Simulation summary

PET-OMat-S (machine-learned potential) run on NaPtInPb [F-43m, #216] (remark: without LO-TO splitting) finished: top zone-centre optical mode = 200 cm⁻¹
PBEsol run on PtTe2 [P-3m1, #164] (remark: doubtful) finished: avg. Fermi velocity vF = 5.398 10⁵ m/s
PBEsol run on Ru3Ir [P-3m1], -2% biaxial strain in the (11-20) plane finished: volume = 13.2 Å³/atom
HSEsol run on cubic TaN finished: calculated energy gap = 0.00 eV [lab value: band gap 0 eV (NaCl type, a metal, no gap)]
optB86b-vdW run on rutile TiO2 [P42/mnm], -3% biaxial strain in the (100) plane finished: calculated energy gap = 2.01 eV [lab value: unstrained TiO2 (rutile, P42/mnm): band gap 3.0 eV]
PBEsol run on As4Se3S3, sheet (remark: doubtful: it relaxed to a cell whose proportions differ from the given one's by over 8%) finished: directionally averaged hole effective mass (harmonic mean) = 0.521 m_0
PBEsol run on CsBrF [I4/mmm, #139], ε_biax = -1.5% in the (001) plane finished: strain energy = 1.929 meV per atom, half-trace of the in-plane stress tensor (compression negative) = -0.571 GPa
PET-OMAD-S (machine-learned potential) run on CSi2N4 [P21/m] (remark: without LO-TO splitting) finished: top zone-centre optical mode = 1197 cm⁻¹
LDA run on RuAl2 [I4/mmm, #139], under an applied pressure of 5 GPa finished: volume = 13.1 Å³/atom
LAK run on Ca2TiSiO6 [P4/mmm, #123] finished: calculated energy gap = 2.34 eV
PBE+D3(BJ) run on P4SeS5 [Cm, #8], under an applied pressure of 2 GPa (remark: doubtful) finished: lowest zone-centre optic mode frequency (negative when imaginary) = 76.91 cm⁻¹
PBEsol run on MnCo3PbGe3 [R3, #146], keeping the MnCo3PbSi3 lattice finished: density of states within about 0.2 eV of the Fermi energy = 0.628 states/eV per atom, degree of spin polarisation around EF = -58.97 %, largest on-site spin moment = 1.593 Bohr magnetons
r2SCAN run on rhombohedral LaAlO3 finished: electron band mass = 0.73 m_0
r2SCAN run on SnWO5 [I4mm, #107] finished: calculated energy gap = 2.59 eV
PBE run on CaCrZn6Al3 [P6_3/mmc, #194] finished: E_f = -0.05 eV/atom
PBE run on BiAsO4 [I4_1/a, #88] finished: volume = 13.2 Å³/atom [lab value: volume 12.58 Å³/atom (diffraction)]
PBEsol run on Tl3AsS3 [R3m, #160], +4.5% [0001]/[11-20] shear strain (remark: without LO-TO splitting) finished: top zone-centre optical mode = 343 cm⁻¹ [lab value: unstrained Tl3AsS3 (R3m): highest zone-centre phonon 357 cm⁻¹ (powder, 77 K, infrared absorption)]
PBEsol run on TiCu [Pmma, #51] finished: magnetic moment per atom = 0.00 μB per atom
PBEsol run on MgZnSi2N4 [Pc] finished: calculated smallest direct gap = 4.009 eV
PBE run on Sr2NbGaO6 [Fm-3m, #225] finished: mass density = 5.697 g/cm^3, average nearest-neighbor distance = 2.154 Å, unit-cell edge length a = 7.968 Å, avg. NN distance at the Ga site (6 neighbors) = 1.996 Å
PBE run on HfN [P6_3/mmc, #194], ε_biax = -0.5% in the (0001) plane finished: volume = 11.7 Å³/atom [lab value: unstrained HfN (Fm-3m): volume 11.53 Å³/atom (diffraction)]
LAK run on trigonal Te [P3121] (remark: doubtful: it relaxed to a cell whose proportions differ from the given one's by over 8%) finished: isotropic shear modulus μ (Hill approximation) = 6.90 GPa, E_Hill = 17.75 GPa, elastic tensor component C11 = 16.03 GPa, elastic tensor component C12 = 7.13 GPa, elastic tensor component C13 = 12.83 GPa [lab value: shear modulus 16.7 GPa (A8), Young's modulus 42 GPa (hexagonal), C11 32.7 GPa (trigonal, single crystal), C12 9 GPa (single crystal, 293 K, ultrasonic), C13 24.5 GPa (single crystal)]
LDA run on SiGe [Cm, #8], +2.4% axial strain in the [010] direction finished: electron band mass = 0.28 m_0
PW91 run on HfWO4 [Pc], +3% uniaxial strain along [001], other dimensions held finished: density of states within about 0.4 eV of the Fermi energy = 0.367 states/eV per atom
PBEsol run on NaZnAs [P4/nmm], +2.25% biaxial strain in the (001) plane, other dimensions held finished: strain energy = 5.898 meV per atom, half-trace of the in-plane stress tensor (compression negative) = 2.280 GPa
r²SCAN+D3(BJ) run on In4TeSeS2, two-dimensional crystal (remark: doubtful) finished: ionisation energy = 5.86 eV
PBE+D3(BJ) run on GeS2 [P4_2/nmc, #137], -4.5% biaxial strain in (001), no Poisson relaxation finished: low-frequency dielectric constant = 9.8
SevenNet-l3i5 (machine-learned potential) run on TaNbAsP [Cm, #8], ε_biax = -2.25% in the (010) plane finished: volume = 16.6 Å³/atom
SevenNet-l3i5 (machine-learned potential) run on Zr3O [R-3c, #167] finished: volume = 18.2 Å³/atom [lab value: volume 17.83 Å³/atom (diffraction)]
LAK run on WS2, two-dimensional crystal finished: ionisation energy = 5.87 eV
PBEsol run on Si3GeSn2 [Imm2, #44], +1.5% axial strain in the [010] direction finished: volume = 25.0 Å³/atom
PBEsol run on SnZn2Se2Te [P-3m1, #164] finished: E_f = -0.34 eV/atom